Computed values

As measured, Y3InC (Pm-3m) has a = 4.902 Å (single crystal, single-crystal diffraction). According to r²SCAN, antiperovskite Y₃InC has an a-axis length of 4.919 Å.
At the LDA level, Pca2₁ ZrO₂ with Lu on 3.12% and Ta on 3.12% of the cation sites (fully relaxed Zr₃₀LuTaO₆₄ supercell, one special quasi-random structure) (remark: not checked against measurements) shows an a-axis lattice parameter of 5.213 Å, a unit-cell parameter b of 5.016 Å and a lattice parameter c of 5.031 Å.
According to GGA-PBEsol, layered hexagonal (held flat) GaN with La on 33.3% of the cation sites (stress-free, one quasi-random Ga32La16N48 cell) (remark: not checked against measurements) has an a-axis lattice parameter of 3.587 Å and a lattice parameter c of 5.274 Å.
According to r2SCAN+rVV10, polar Pca2₁ ZrO₂ containing Ba on 3.12% of cation sites together with compensating O-site vacancies on 1.56% of O sites ((001) film, biaxial strain ε = 0%, one quasi-random cation arrangement in a Zr₃₁BaO₆₃ cell) (remark: not checked against measurements) has an a-axis lattice parameter of 5.291 Å, a unit-cell parameter b of 5.062 Å and a lattice parameter c of 5.110 Å.
According to r²SCAN, lanthanum- and germanium-doped Pca2_1 HfO₂ with the two dopants on 12.5% and 6.25% of the cation sites respectively and 3.12% of the O sites vacant for charge compensation (fully relaxed Hf₂₆La₄Ge₂O₆₂ supercell, one special quasi-random structure) (remark: not checked against measurements; the polar phase is strongly distorted) has an a-axis lattice parameter of 5.345 Å, a unit-cell parameter b of 5.121 Å and a lattice parameter c of 5.116 Å.
According to r2SCAN+rVV10, perovskite BaTiO3 ((001) film at +3% biaxial strain, space group Amm2, pseudocubic axes a ≤ b) (remark: not checked against measurements) has a cell length a of 4.126 Å, a b lattice parameter of 4.126 Å, a c of 3.897 Å, a formula-unit volume of 66.34 Å^3 and a mean interoctahedral B–X–B bond angle of 169.9 °.
According to GGA-PBEsol, Ti-site-substituted BaTiO₃ in the perovskite structure (1 Zr per 8 f.u.) (R3m, stress-free, axes apc ≤ bpc ≤ cpc) (remark: not checked against measurements) has a cell length a of 4.018 Å, a b lattice parameter of 4.018 Å, a c of 4.018 Å, a formula-unit volume of 64.88 Å^3, a mean interoctahedral B–X–B bond angle of 172.6 ° and a maximum deviation of the cell angles from 90° of 0.1 °.
At the GGA-PBEsol level, wurtzite Ga₀.₇₅Sc₀.₂₅N with 16.7% Lu on the cation sublattice (fully relaxed Ga₂₈Sc₁₂Lu₈N₄₈ supercell, one special quasi-random structure) (remark: not checked against measurements) shows an a-axis lattice parameter of 3.369 Å and a lattice parameter c of 5.183 Å.